When KZn2Cd2As3 (R-3m) is calculated with r2SCAN meta-GGA, the density of states within about 0.2 eV of the Fermi energy is 0.051 states/eV per atom.
We ran PET-OMAD-S (machine-learned potential) on ScAlN2 (R3m) (at 12 GPa) and found that its average κ_L at 300 K is 86.23 W m⁻¹ K⁻¹, its phonon thermal conductivity κ_ph in the plane normal to c at 300 K is 102.4 W m⁻¹ K⁻¹, its c-axis lattice thermal conductivity at 300 K is 53.97 W m⁻¹ K⁻¹ and its average κ_L at 300 K (isotopically pure) is 86.31 W m⁻¹ K⁻¹.
When L10 IrTa is calculated with PET-MAD-S 1.6 (machine-learned potential), the frequency of the lowest Γ-point optical mode (negative values denote imaginary frequencies) is 104.9 cm⁻¹.
When Ge3C (P-4m2) is calculated with DFT (PBEsol), the Debye characteristic temperature from elastic data is 438.2 K.
We ran HSE06 hybrid DFT on cadmium orthosilicate (I-42d, no. 122) and found that its volume is 13.8 Å³ per atom.
When BiIn2O6Sb (R3, no. 146) is calculated with DFT (PBEsol), the aggregate compressional wave velocity V_P is 3.649 km/s, the aggregate shear-wave velocity V_S is 1.823 km/s and the Debye characteristic temperature from elastic data is 249.7 K.
When AgAlSnS4 (I-4) is calculated with r2SCAN meta-GGA, the frequency of the lowest Γ-point optical mode (negative values denote imaginary frequencies) is 57.58 cm⁻¹, the mean clamped-ion dielectric constant is 5.628, the static refractive index n(0) averaged over directions is 2.372 and the birefringence (n_e − n_o) is -0.039.
We ran r2SCAN meta-GGA on RhZnCu4 (F-43m) and found that its volume is 12.4 Å³ per atom.
We ran DFT (PBEsol) on GaNaSe2 (R-3m, no. 166) and found that its second-order elastic constant C13 is 22.32 GPa, its second-order elastic constant C33 is 75.81 GPa, its second-order elastic constant C44 is 24.17 GPa, its Poisson's ratio from the Hill-averaged bulk and shear moduli is 0.260, its aggregate compressional wave velocity V_P is 4.148 km/s and its aggregate shear-wave velocity V_S is 2.362 km/s.
We ran HSE06 hybrid DFT on AgAu2La (I4/mmm, no. 139) (using the LaRhAu2 cell parameters) and found that its computed E_g is 0.00 eV.
When H6LuRh (R-3m, no. 166) is calculated with PET-OMat-S (machine-learned potential), the heat of formation is -0.35 eV atom⁻¹.
When full-Heusler Co2FeSi (+0.75% isotropic strain within the (001) plane) is calculated with rSCAN, the net magnetization is 1.50 μ_B/atom. Experiment gives unstrained Co2FeSi (full Heusler, Fm-3m) a saturation moment per atom of 1.48 μB.
We ran AK13 on Rb3Li2I5 (Immm) and found that its electron band mass is 0.71 m_0.
We ran DFT-LDA on indium monotelluride (R-3m, no. 166) (-0.8% isotropic strain within the (0001) plane) and found that its computed minimum direct energy gap is 0.252 eV. In the lab, unstrained InTe (tetragonal TlSe-type, I4/mcm) shows a band gap of 0.4 eV (77 K, scanning tunnelling spectroscopy).
We ran HSE06 hybrid DFT on AsMgPt (F-43m, no. 216) and found that its computed E_g is 0.00 eV.
When Al2GaInN4 (I-42m, no. 121) (+2.4% isotropic strain within the (001) plane) is calculated with PET-OMat-S (machine-learned potential), the frequency of the lowest Γ-point optical mode (negative values denote imaginary frequencies) is 165.6 cm⁻¹.